Computed values

Within EAM (force field), NiAl [P213, cubic] is found to have a lowest optical-branch frequency at the BZ center (negative for an imaginary mode) of 64.14 1/cm.
Rb6Cr2O7 [P21/c, monoclinic] was studied in PBE+U, where its largest single-site spin moment (m_max) equals 1.940 μ_B.
Cu2GaAlO4 [P-3m1, trigonal] was studied in r2SCAN, where its cell volume per atom equals 10.5 Å³/atom.
Within PET-OMat-S (machine-learned potential), ScLaCrGa6 [F-43m, cubic] is found to have a Hill-averaged shear modulus GH of 13.88 GPa, a polycrystalline Young's modulus (Hill) of 39.37 GPa, a stiffness matrix element C11 of 165.7 GPa, a stiffness matrix element C12 of 36.65 GPa and a stiffness matrix element C44 of 0.87 GPa.
In the lab, unstrained MnBr2 (trigonal, P-3m1) shows an ordered moment of 5 μB (for Mn, 1.35 K). MnBr2 [P-1] (on the lattice of CrBr2) was studied in LDA, where its largest single-site spin moment (m_max) equals 4.679 μ_B.
Within PBEsol, Ge2ZrTiO6 [Pmm2, orthorhombic] is found to have a longest Ti–neighbour distance in the first coordination sphere of 1.710 Å.
Within LDA, AgS [C2/c, monoclinic] ((001)-plane biaxial strain: -1.6%) is found to have a DOS near EF (about ±0.2 eV) of 0.393 states/eV per atom, an average Fermi velocity of 5.777 10⁵ m/s, an energy relative to the unstrained structure of 1.938 meV atom⁻¹ and an average in-plane stress (tensile positive) of -0.989 GPa.
Within PW91, YSc3O6 [R3, rhombohedral] is found to have a theoretical energy band gap of 4.33 eV.
L12-ordered Pt3Ni was studied in PBE (remark: not the ground state), where its DOS near EF (about ±0.2 eV) equals 1.669 states/eV per atom, its DOS spin polarization near EF equals -41.91 % and its largest single-site spin moment (m_max) equals 0.639 μ_B.
SiGe2C [P-4m2, tetragonal] ([100] axis strained by +1.5%, remaining dimensions unchanged) was studied in PBEsol, where its mean nearest-neighbour (NN) spacing equals 2.155 Å, its minimum first-shell coordination distance d_min of Ge equals 2.090 Å and its longest Ge–neighbour distance in the first coordination sphere equals 2.340 Å.
Ru2PtPdSi8 [R3m] (at 6 GPa) was studied in PET-OMAD-S (machine-learned potential), where its cell volume per atom equals 14.7 Å³/atom.
MgIn2SnO6 [P-6m2, hexagonal] was studied in PBEsol (remark: doubtful), where its DOS near EF (about ±0.2 eV) equals 0.046 states/eV per atom.
YScIn2N4 [C2, monoclinic] was studied in PET-OMat-S (machine-learned potential), where its polycrystalline transverse sound velocity equals 3.758 km s⁻¹ and its Debye temperature from elastic wave velocities equals 526.7 K.
Within PBEsol, VNbO4 [I-4m2, tetragonal] is found to have an E_f of -2.51 eV atom⁻¹.
In the lab, ZnSnO3 (R-3) shows an optical gap of 3.7 eV (at an unstated temperature, by optical absorption). Within PBEsol, ZnSnO3 [R3m, rhombohedral] is found to have a theoretical energy band gap of 0.00 eV.
Hf2Ti3N5 [C2/m] (+1.5% uniaxial strain along [001]) was studied in PET-OMat-S (machine-learned potential), where its cell volume per atom equals 10.6 Å³/atom.
As measured, NaO4I (I41/a) has a volume of 14.18 Å³/atom (diffraction). Within PBE, NaO4I [F-43m, cubic] is found to have a cell volume per atom of 23.8 Å³/atom.
Within r2SCAN, monoclinic Gd2O3 [C2/m, monoclinic] ((001)-plane biaxial strain: -3.6%) is found to have a largest single-site spin moment (m_max) of 6.751 μ_B.
Measurements on HfGeO4 (I41/a) at ambient pressure find a volume of 10.34 Å³/atom (diffraction). Within PBE, HfGeO4 [P-4m2, tetragonal] (P = 16 GPa) is found to have a cell volume per atom of 10.0 Å³/atom.
AsSbSTe2 [R3m, rhombohedral] (P = 1 GPa) was studied in r2SCAN+rVV10, where its cell volume per atom equals 26.9 Å³/atom.
Experiment gives ZrTiO4 (alloy, Pbcn) at ambient pressure a band gap of 3.65 eV (diffuse reflectance at room temperature). ZrTiO4 [P-4m2, tetragonal] (P = 5 GPa) was studied in PBE, where its theoretical minimum vertical band gap equals 2.452 eV.
Within MS2, PbGe2ZrTe5 [P3m1] is found to have a DOS near EF (about ±0.2 eV) of 0.213 states/eV per atom.
Within PET-OMat-S (machine-learned potential), Tl4C3 [R-3m, rhombohedral] is found to have a lowest optical-branch frequency at the BZ center (negative for an imaginary mode) of -50.02 1/cm.
Ti2VCN2 [C2/m, monoclinic] ((100)-plane biaxial strain: -0.5%) was studied in CHGNet 0.3.0 (machine-learned potential), where its energy relative to the unstrained structure equals 0.406 meV atom⁻¹ and its average in-plane stress (tensile positive) equals -1.331 GPa.
SiSn [P63mc, hexagonal] (P = 2 GPa) was studied in LDA, where its cell volume per atom equals 25.5 Å³/atom.
Ba2ZrTiO6 [P4/mmm] (+1% biaxial strain in the (100) plane, other dimensions held) was studied in PBEsol (remark: doubtful), where its electron effective mass m* equals 0.68 mₑ.
SnPbSi6 [R3m, rhombohedral] was studied in PBEsol, where its cell volume per atom equals 23.6 Å³/atom.
Within SevenNet-0 (machine-learned potential), Cu5Ta3 [P-6m2, hexagonal] is found to have a stiffness matrix element C11 of -40.24 GPa, a stiffness matrix element C12 of 389.8 GPa, a stiffness matrix element C13 of 122.7 GPa, a stiffness matrix element C33 of 325.9 GPa and a stiffness matrix element C44 of 7.97 GPa.
Within PBE, NbHfP [Pnma] is found to have a DOS near EF (about ±0.4 eV) of 0.543 states/eV per atom.
ZrNF [P-43m, cubic] was studied in revPBE, where its E_f equals -2.47 eV atom⁻¹.
SnSiO4 [P21/c, monoclinic] ((001)-plane biaxial strain: +2.4%) was studied in rigid-ion Morse (force field), where its cell volume per atom equals 10.3 Å³/atom.
cubic perovskite BaMoO3 [Pm-3m] (at 4 GPa) was studied in PBEsol, where its lowest optical-branch frequency at the BZ center (negative for an imaginary mode) equals 144.9 1/cm.